{"compound": "SbInF6", "space_group": "R-3, #148", "method": "EV93", "remark": "doubtful", "average electron effective mass [m_e]": 0.64}
{"compound": "IrKS2", "space_group": "R3m, #160", "system": "uniaxial [0001] strain of -1.5%", "method": "MS0", "strain-induced change in total energy [meV atom⁻¹]": 1.429, "σ_uniaxial (tensile > 0) [GPa]": -1.409}
{"compound": "B2Al2NAs3", "space_group": "C2, #5", "method": "PET-OMat-S (machine-learned potential)", "Voigt–Reuss–Hill shear modulus [GPa]": 77.64, "modulus of elasticity (Hill average) [GPa]": 189.8, "maximum zone-centre vibrational frequency of the computational cell [1/cm]": 796.4, "polycrystalline Poisson's ratio ν (Hill average)": 0.222, "polycrystalline longitudinal sound velocity [km s⁻¹]": 7.086, "transverse acoustic velocity vT in polycrystalline form [km s⁻¹]": 4.235}
{"compound": "In2Sr2O5", "space_group": "I-42m, #121", "system": "constrained to the Ba2In2O5 lattice", "method": "DFT-PBEsol", "lowest ω_opt(Γ) (< 0 if imaginary) [1/cm]": 38.83, "mean clamped-ion dielectric constant": 4.502, "isotropically averaged refractive index n(λ → ∞)": 2.122, "optical birefringence (extraordinary minus ordinary)": -0.023}
{"compound": "CaIrRuSi2", "space_group": "I-4m2", "system": "on the lattice of CaIrRuGe2", "method": "PET-OMAD-S (machine-learned potential)", "remark": "without LO-TO splitting", "highest optical phonon frequency at Γ [1/cm]": 362}
{"compound": "beta-cristobalite AlPO4", "method": "PBEsol+U", "cell volume per atom [Å3/atom]": 17.7, "experimental value": "AlPO4 (P3121): volume = 12.86 Å³/atom (diffraction)"}
{"compound": "IrLiCs2Cl6", "space_group": "Fm-3m, #225", "method": "DFT-PBEsol", "E_form [eV/atom]": -1.44}
{"compound": "Ga2PN", "space_group": "P4/mmm", "system": "+2.4% biaxial strain in the (001) plane", "method": "DFT-r2SCAN", "cell volume per atom [Å3/atom]": 13.8}
{"compound": "MnP-type NiSi", "space_group": "Pnma, #62", "system": "(100) biaxial strain, ε∥ = +2%, ε⊥ = 0", "method": "GFN1-xTB (tight binding)", "remark": "doubtful: it relaxed to a cell whose proportions differ from the given one's by over 8%", "lowest ω_opt(Γ) (< 0 if imaginary) [1/cm]": 56.86}
{"compound": "Al3AgSb2Te2", "space_group": "P-4m2, #115", "method": "DFT-PBEsol", "elastic tensor component C13 [GPa]": 41.73, "elastic tensor component C33 [GPa]": 71.99, "elastic tensor component C44 [GPa]": 26.52, "polycrystalline Poisson's ratio ν (Hill average)": 0.317, "polycrystalline longitudinal sound velocity [km s⁻¹]": 4.087, "transverse acoustic velocity vT in polycrystalline form [km s⁻¹]": 2.114}
{"compound": "ZnCo2Nb", "space_group": "Fm-3m, #225", "system": "+2.4% (001) biaxial strain", "method": "DFT (LDA)", "remark": "doubtful", "cell volume per atom [Å3/atom]": 12.2}
{"compound": "SnPbSi2O8", "space_group": "Cmm2", "method": "DFT-PBEsol", "remark": "without LO-TO splitting", "highest optical phonon frequency at Γ [1/cm]": 814}
{"compound": "Cs2SeF4Cl2", "space_group": "I4/m", "method": "SG4", "remark": "doubtful", "average electron effective mass [m_e]": 2.21}
{"compound": "InAlBP3", "space_group": "Cm", "method": "DFT-r2SCAN", "density [g/cc]": 3.640, "average nearest-neighbour interatomic distance [angstrom]": 2.155, "lattice parameter a [angstrom]": 12.45, "lattice constant b [angstrom]": 3.683, "lattice parameter c [angstrom]": 5.424, "cell angle beta (conventional cell) [deg]": 115.7}
{"compound": "Sn3Zr2S4Se6", "space_group": "P3m1, #156", "method": "r²SCAN+D3(BJ)", "hole effective mass (harmonic mean over directions) [m_e]": 0.300}
{"compound": "Al6CuAg", "space_group": "Fm-3m, #225", "method": "HSE03", "remark": "without LO-TO splitting", "highest optical phonon frequency at Γ [1/cm]": 341}
{"compound": "GaAl3Ta4B4", "space_group": "Cm, #8", "method": "MACE-MPA-0 (machine-learned potential)", "transverse acoustic velocity vT in polycrystalline form [km s⁻¹]": 3.325, "Debye temperature from elastic constants [K]": 473.7}
{"compound": "BiAgOSe", "space_group": "P4/nmm, #129", "method": "DFT-PBEsol", "bulk modulus K [GPa]": 84}
{"compound": "Co2MgP2", "space_group": "I4/mmm, #139", "method": "DFT-PBEsol", "elastic tensor component C33 [GPa]": 316.6, "elastic tensor component C44 [GPa]": 66.79, "polycrystalline Poisson's ratio ν (Hill average)": 0.303, "polycrystalline longitudinal sound velocity [km s⁻¹]": 7.026, "transverse acoustic velocity vT in polycrystalline form [km s⁻¹]": 3.735, "Debye temperature from elastic constants [K]": 535.9}
{"compound": "Rh2RuScB", "space_group": "P4/mmm, #123", "method": "DFT-r2SCAN", "cell volume per atom [Å3/atom]": 13.7}
{"compound": "Ti2Lu2O7", "space_group": "C2/m, #12", "method": "DFT-r2SCAN", "lowest ω_opt(Γ) (< 0 if imaginary) [1/cm]": 103.2}
{"compound": "AuB", "space_group": "P-3m1, #164", "system": "constrained to the PtB lattice", "method": "DFT-r2SCAN", "calculated band gap [eV]": 0.00}
{"compound": "MnWF6", "space_group": "R-3", "method": "HSE12s", "total magnetic moment per atom [μB/atom]": 0.38}
{"compound": "HgCa2Si", "space_group": "Fm-3m, #225", "method": "HISS+SOC", "polycrystalline longitudinal sound velocity [km s⁻¹]": 4.172, "transverse acoustic velocity vT in polycrystalline form [km s⁻¹]": 2.561, "Debye temperature from elastic constants [K]": 287.3}